Computed values

Li₂MgI₄ in I-4, start: r²SCAN by G0W0 from r2SCAN → minimum direct G0W0 band gap (r2SCAN starting point) 6.30 eV, offset of the smallest direct gap above the band gap in G0W0 starting from r2SCAN 0.00 eV
TlBiTe₂ (thallium bismuth telluride) in R-3m, start: r²SCAN by G0W0 from r2SCAN → minimum direct G0W0 band gap (r2SCAN starting point) 0.77 eV, offset of the smallest direct gap above the band gap in G0W0 starting from r2SCAN 0.00 eV
In₄AsP₃ in I-42m by G0W0 from r2SCAN → minimum direct G0W0 band gap (r2SCAN starting point) 1.10 eV, offset of the smallest direct gap above the band gap in G0W0 starting from r2SCAN 0.00 eV
BaGa₂GeSe₆ (BGGSe) in P1, start: r²SCAN by G0W0 from r2SCAN → minimum direct G0W0 band gap (r2SCAN starting point) 3.26 eV, offset of the smallest direct gap above the band gap in G0W0 starting from r2SCAN 0.05 eV [observed: BaGa2GeSe6 (R3): band gap = 2.38 eV]
NbTeBr₃ in P2/c, start: r²SCAN by G0W0 from r2SCAN → minimum direct G0W0 band gap (r2SCAN starting point) 1.75 eV, offset of the smallest direct gap above the band gap in G0W0 starting from r2SCAN 0.05 eV
CaGeSe₂ in R-3m by G0W0 from r2SCAN → minimum direct G0W0 band gap (r2SCAN starting point) 2.16 eV, offset of the smallest direct gap above the band gap in G0W0 starting from r2SCAN 0.00 eV
CsLu₅Se₈ in C2/m, start: r²SCAN by G0W0 from r2SCAN → minimum direct G0W0 band gap (r2SCAN starting point) 3.15 eV, offset of the smallest direct gap above the band gap in G0W0 starting from r2SCAN 0.19 eV
BaBeF₄ (barium fluoroberyllate) in Pnma by G0W0 from r2SCAN → minimum direct G0W0 band gap (r2SCAN starting point) 12.42 eV, offset of the smallest direct gap above the band gap in G0W0 starting from r2SCAN 0.02 eV
Be₂B₂O₅ in Cmc2₁, start: r²SCAN by G0W0 from r2SCAN → minimum direct G0W0 band gap (r2SCAN starting point) 11.33 eV, offset of the smallest direct gap above the band gap in G0W0 starting from r2SCAN 0.22 eV
BPO₄ (boron phosphate) in Pc by G0W0 from r2SCAN → minimum direct G0W0 band gap (r2SCAN starting point) 11.15 eV, offset of the smallest direct gap above the band gap in G0W0 starting from r2SCAN 0.23 eV
α-quartz-type aluminium phosphate by G0W0 from r2SCAN → minimum direct G0W0 band gap (r2SCAN starting point) 9.80 eV, offset of the smallest direct gap above the band gap in G0W0 starting from r2SCAN 0.09 eV
IrSbTe in P213, start: r²SCAN by G0W0 from r2SCAN → minimum direct G0W0 band gap (r2SCAN starting point) 1.61 eV, offset of the smallest direct gap above the band gap in G0W0 starting from r2SCAN 0.54 eV
WOCl₄ (tungsten(VI) oxytetrachloride) in I4 by G0W0 from r2SCAN → minimum direct G0W0 band gap (r2SCAN starting point) 3.72 eV, offset of the smallest direct gap above the band gap in G0W0 starting from r2SCAN 0.10 eV
NbSeBr in R3m, start: r²SCAN by G0W0 from r2SCAN → minimum direct G0W0 band gap (r2SCAN starting point) 0.95 eV, offset of the smallest direct gap above the band gap in G0W0 starting from r2SCAN 0.03 eV
orthorhombic barium orthosilicate in Pnma, start: r²SCAN by G0W0 from r2SCAN → minimum direct G0W0 band gap (r2SCAN starting point) 7.47 eV, offset of the smallest direct gap above the band gap in G0W0 starting from r2SCAN 0.00 eV
TlF₂ in P2₁/c, start: r²SCAN by G0W0 from r2SCAN → minimum direct G0W0 band gap (r2SCAN starting point) 4.52 eV, offset of the smallest direct gap above the band gap in G0W0 starting from r2SCAN 0.28 eV
Ca₂AlAsS₂ in R3m, start: r²SCAN by G0W0 from r2SCAN → minimum direct G0W0 band gap (r2SCAN starting point) 3.16 eV, offset of the smallest direct gap above the band gap in G0W0 starting from r2SCAN 0.49 eV
AuScP2Se6 in P-31c, start: r²SCAN by G0W0 from r2SCAN → minimum direct G0W0 band gap (r2SCAN starting point) 2.15 eV, offset of the smallest direct gap above the band gap in G0W0 starting from r2SCAN 0.04 eV
KInS2 in R-3m, start: r²SCAN by G0W0 from r2SCAN → minimum direct G0W0 band gap (r2SCAN starting point) 3.43 eV, offset of the smallest direct gap above the band gap in G0W0 starting from r2SCAN 0.18 eV
tetragonal bismuth oxide iodide in P4/nmm, start: r²SCAN by G0W0 from r2SCAN → minimum direct G0W0 band gap (r2SCAN starting point) 3.04 eV, offset of the smallest direct gap above the band gap in G0W0 starting from r2SCAN 0.27 eV [observed: smallest direct gap = 1.94 eV (298 K, optical absorption)]
chalcopyrite magnesium silicon phosphide in I-42d, start: r²SCAN by G0W0 from r2SCAN → minimum direct G0W0 band gap (r2SCAN starting point) 2.34 eV, offset of the smallest direct gap above the band gap in G0W0 starting from r2SCAN 0.00 eV [observed: band gap = 2.34 eV (chalcopyrite, UV-vis-NIR transmittance)]
KBaGaTe5 in I4/mcm, start: r²SCAN by G0W0 from r2SCAN → minimum direct G0W0 band gap (r2SCAN starting point) 0.95 eV, offset of the smallest direct gap above the band gap in G0W0 starting from r2SCAN 0.00 eV
BaIBr (barium bromoiodide) in Pnma, start: r²SCAN by G0W0 from r2SCAN → minimum direct G0W0 band gap (r2SCAN starting point) 5.65 eV, offset of the smallest direct gap above the band gap in G0W0 starting from r2SCAN 0.00 eV [observed: band gap = 5.58 eV (measured exciton peak)]
LuHfNbO₆ in P312 by G0W0 from r2SCAN → minimum direct G0W0 band gap (r2SCAN starting point) 5.61 eV, offset of the smallest direct gap above the band gap in G0W0 starting from r2SCAN 0.11 eV